Calculated properties

| Compound | Symmetry | Case | lab value | Theory | Remark | Result |
|---|---|---|---|---|---|---|
| rock-salt CdS | Fm-3m, no. 225 | Se replacing Cd (Se(Cd)), 1 in every 27 substituted | - | r2SCAN | - | substitutional energy 2.77 eV |
| Tl3Cu3Ta2S8 | P1, no. 1 | Se replacing S (Se(S)) (site 1 of 4), 1 in every 16 substituted | - | PBEsol | - | substitutional energy 0.31 eV |
| Cd6S5Se | P-4m2, no. 115 | Hg replacing Cd (Hg(Cd)) (site 1 of 3), 1 in every 12 substituted | - | LDA | - | calculated max. energy gap near EF 0.633 eV; calculated electronic gap between occupied and empty levels 0.633 eV |
| Ba2Mg4Sn3Sb | P-4m2 | neutral Ba interstitial, 30-atom cell | - | PBEsol | - | density of states within about 0.4 eV of the Fermi energy 0.242 states/eV per atom |
| LaIrIn2 | Cmcm, no. 63 | - | - | PBEsol | - | cell volume per atom 22.7 A^3/atom |
| MnP-type NiSi (0 0 1) | - | 11.0 Å thick film | - | r2SCAN | - | density of states within about 0.2 eV of the Fermi energy 0.367 states/eV per atom |
| MgCN2 | R-3m | Ni substituting for Mg, 1 in 16 | - | r2SCAN | - | substitutional energy 3.31 eV |
| ilmenite-type ZnSnO3 | R-3 | Mn substituting for Sn, 1 in 8 | - | HSE06 | doubtful: it includes the strain energy of another functional's geometry | substitutional energy 0.07 eV |
| Ba8SrCa3N4Bi4 | I4/mmm, no. 139 | - | - | r2SCAN | - | cell volume per atom 31.2 A^3/atom |
| LiCrGe2O6 | C2/c, no. 15 | - | LiCrGe2O6 (monoclinic pyroxene, low-temperature, P21/c): ordered moment = 2.33 μB (powder, for Cr, neutron diffraction) | r2SCAN | - | largest single-site spin moment (m_max) 2.516 Bohr magnetons |
| BaMg (1 0 1) | P4/mmm, no. 123 | 12.1 Å thick film | - | LDA | - | calculated band-gap energy 0.00 eV |
| NbNiTe5 | Cmcm, no. 63 | isolated sheet, 1L nanosheet | - | rVV10 | - | calculated band-gap energy 0.00 eV |
| In2BPAs2 | Imm2, no. 44 | neutral As on the P site (As(P)), 30-atom supercell, referenced to the pure elements | - | HSE06 | doubtful: it includes the strain energy of another functional's geometry | E_f -0.04 eV |
| FeIr2Rh (1 0 0) | I4/mmm, no. 139 | 5.7 Å thick film | - | LDA | - | net magnetic moment μ 0.78 Bohr magnetons per atom |
| Y3IrAu2In3 | P-62m | (10-10) surface, 6.6 Å film | - | LDA (VWN) | - | density of states within about 0.2 eV of the Fermi energy 0.980 states/eV per atom |
| NaNiSO4F | C2/c, no. 15 | Li replacing Na (Li(Na)), 1 in every 4 substituted | - | r2SCAN+rVV10 | not the ground state | calculated max. energy gap near EF 2.792 eV; calculated electronic gap between occupied and empty levels 2.792 eV |
| Cu2Ga2Te3S | C2 | - | - | HSE06 | - | median of the energy distribution of optical transitions 4.699 eV |
| SnPt2O6 | C2/m, no. 12 | isolated sheet, 1L nanosheet | - | PBEsol | - | hole effective mass (harmonic mean over directions) 1.469 m₀ |
| In3NAsSb | Imm2, no. 44 | Cd replacing In (Cd(In)) (site 1 of 3), 1 in every 15 substituted | - | AM05 | - | density of states within about 0.4 eV of the Fermi energy 0.160 states/eV per atom |
| In7P2As2Sb3 | I-4m2, no. 119 | neutral interstitial As (As(i)), 28-atom supercell, referenced to the pure elements | - | r2SCAN | - | E_f 2.34 eV |
| Ag2GeS3 | P21/c, no. 14 | - | Ag2GeS3 (Cmc21): volume = 22.06 Å³/atom (diffraction) | PBEsol | - | cell volume per atom 21.2 A^3/atom |
| CoS2O6F2 | P-3, no. 147 | neutral interstitial S (S(i)), cell size N_atoms = 33 | - | rMS-RPBEl | - | net μ_spin per cell 9 Bohr magnetons; largest single-site spin moment (m_max) 2.724 Bohr magnetons |
| VSeSN3Cl2 | P-1, no. 2 | - | - | r2SCAN+D3(BJ) | - | mean interatomic distance between selenium and its 2 nearest neighbouring atoms 1.773 Å |
| InAl8 (1 0 0) | I4/mmm, no. 139 | 17.6 Å thick film | - | HSE06 | - | calculated band-gap energy 0.00 eV |